DFT results

Task: estimate the hybrid DFT (HSE06) result for monoclinic calcium scandium aluminum oxide CaScAl3O7 (Cc, No. 9).
Answer: volume 13.4 Å³ per atom

Task: estimate the DFT (r2SCAN) result for NdMgAlGeTe2 (R-3m).
Answer: volume 28.2 Å³ per atom

Q: What does DFT (r2SCAN) give for α-Ga4GeO8?
A: The volume is 10.8 Å³ per atom.
As measured, Ga4GeO8 (C2/m) has a volume of 10.84 Å³/atom (diffraction).

Q: What does r²SCAN+rVV10 give for Cs2Hf15Al3Bi6 (P-3m1)?
A: The volume is 25.8 Å³ per atom.

Q: What does HSEsol give for La16In14SnRuO48 (P-1)?
A: The volume is 13.5 Å³ per atom.

Q: What does DFT (r2SCAN) give for tetragonal intermetallic Fe9Al (P4/nmm, No. 129)?
A: The volume is 11.9 Å³ per atom.

Task: estimate the DFT (r2SCAN) result for triclinic Dy15AsO24 (P1, No. 1).
Answer: volume 14.9 Å³ per atom

Q: What does DFT (r2SCAN) give for Ho2MgTe4 (Fd-3m)?
A: The volume is 34.7 Å³ per atom.